First-principles data

CrRhF$_6$ (space group #149)
functional: r2SCAN+U
D$_{calc}$: 5.00 g/cm3
energy above the convex hull of competing phases: 33 meV per atom

AuAlTe$_2$ (space group #122)
functional: DFT (r2SCAN)
D$_{calc}$: 6.64 g/cm3
energy above the convex hull of competing phases: 40 meV per atom
cohesive energy (E$_{coh}$): 3.23 eV atom⁻¹

LaAgTi$_2$O$_6$ (space group #7)
functional: r2SCANh
formation energy: -3.04 eV atom⁻¹

YTc2 (space group Pnnm)
functional: DFT (r2SCAN)
volume per atom: 18.5 Å³/atom
observed: YTc2 (P63/mmc): volume 18.43 Å³/atom (diffraction)

Ag$_3$Au$_3$Ge$_4$Si$_6$P$_{12}$ (space group #160)
functional: DFT (r2SCAN)
formation energy: -0.16 eV atom⁻¹

La2YTa3O12 (space group C2/c)
functional: DFT (r2SCAN)
compression modulus: 141 GPa

LiPd (space group #187)
functional: DFT (r2SCAN)
D$_{calc}$: 6.86 g/cm3
cohesive energy (E$_{coh}$): 3.25 eV atom⁻¹
DOS at E$_F$: 0.27 per eV per atom

Ge$_4$S$_5$ (space group #12)
functional: r2SCAN+rVV10
plasma frequency ω$_p$ along a: 2.62 eV
b-axis plasma frequency: 3.48 eV
unscreened plasma frequency along c: 3.06 eV
largest plasma energy ħω_p along any direction: 3.49 eV

LiZn$_5$Sn$_5$VN$_{12}$ (010) (space group #7)
functional: DFT (r2SCAN)
remark: may be polar
surface energy: 1.51 J m-2

ordered RuGe$_{0.5}$Si$_{0.5}$ (space group #4)
functional: DFT (r2SCAN)
volume per atom: 13.7 Å³/atom

CaAg2S2 (space group P-3m1)
functional: DFT (r2SCAN)
magnetic moment per atom: 0.00 μB/atom

Mg2Si5O12 (space group I222)
functional: r2SCAN, harmonic
lowest Γ-point optical phonon frequency (r2SCAN, negative if imaginary): 19 cm⁻¹
highest Γ-point phonon frequency without LO-TO splitting (r2SCAN): 1173 cm⁻¹
softest cell-doubling zone-boundary phonon in r2SCAN (imaginary frequencies given as negative): 38 cm⁻¹
r2SCAN imaginary soft-mode frequency (most negative value, 0 if none): 0 cm⁻¹
highest phonon frequency calculated with r2SCAN: 1202 cm⁻¹
average phonon frequency (r2SCAN): 529 cm⁻¹

Sr$_2$AlWO$_6$ (space group #225)
functional: DFT (r2SCAN)
formation energy: -3.00 eV atom⁻¹

LaIrSb$_3$ (102) (space group #57)
functional: DFT (r2SCAN)
surface energy: 0.90 J m-2

Tl2SnSb3O12 (space group P312)
functional: r2SCAN+rVV10
volume per atom: 13.2 Å³/atom

Ca$_4$Nd$_2$Sn$_2$CO (110) (space group #123)
functional: DFT (r2SCAN)
surface energy: 0.95 J m-2

ScNb2GeC (space group Cmcm)
functional: DFT-PBEsol
magnetic moment per atom: 0.00 μB/atom

SrWSiN$_4$ (space group #173)
functional: DFT (r2SCAN)
compression modulus: 86 GPa

TiRuAl$_2$Si$_2$ (space group #22)
functional: DFT (r2SCAN)
formation energy: -0.46 eV atom⁻¹

wurtzite beryllium monosulfide (space group #186)
functional: DFT (r2SCAN)
inverse absorption coefficient α⁻¹ at 30.4 nm from time-dependent density functional theory: 275.8 nm
inverse absorption coefficient α⁻¹ at 58.4 nm from time-dependent density functional theory: 12.7 nm
TD-DFT reflectivity R at λ = 30.4 nm: 0.37 %
TD-DFT reflectivity R at λ = 58.4 nm: 19.6 %
absorption length ratio L$_{abs}$(30.4 nm)/L$_{abs}$(58.4 nm): 21.8

BaBiCuTe$_3$ (space group #62), temperature: 300
functional: Boltzmann equation in PET-MAD, on a structure that the potential relaxed and DFT didn't
ratio of coherences' conductivity κ$_C$ to total lattice thermal conductivity at 300 K (Boltzmann equation, machine-learned force field): 24.67 %
relative weight of the four-phonon channel in the scattering of phonons that carry heat, from MLIP-based Boltzmann transport at 300 K: 10.4 %
cutoff MFP giving half of the total lattice thermal conductivity at 300 K by the BTE with a machine-learned force field: 9.5 nm
phonon thermal conductivity along a at 300 K from the BTE with MLIP force constants: 0.65 W/m-K
lattice thermal conductivity along the b axis at 300 K from the Boltzmann transport equation with a machine-learning potential: 1.07 W/m-K
lattice thermal conductivity κ$_L$ in the c direction at 300 K from the phonon BTE with a machine learning interatomic potential: 0.51 W/m-K

Ca$_4$LaBiTa$_2$O$_{12}$ (0001) (space group #146)
functional: DFT (r2SCAN)
remark: may be polar
surface energy: 1.13 J m-2

zinc-blende gallium mononitride (space group #216), temperature: 300
functional: Boltzmann equation in r2SCAN
directionally averaged lattice thermal conductivity κ$_L$ at 300 K from the r2SCAN phonon BTE: 224.03 W/m-K
lattice thermal conductivity along the least conductive direction at 300 K (r2SCAN): 224 W/m-K
ratio of maximum to minimum directional lattice thermal conductivity at 300 K from the Boltzmann transport equation with the r2SCAN functional: 1.00
⟨Γ/ω⟩ (phonon BTE, r2SCAN, 300 K): 0.16 %
relative coherence contribution to the lattice thermal conductivity at 300 K (BTE, r2SCAN): 0.55 %
observed: GaN (P63mc): thermal conductivity 2.3 W/(cm K) (bulk)

Re$_2$C (space group #160)
functional: vdW-DF-cx
formation energy: 0.01 eV atom⁻¹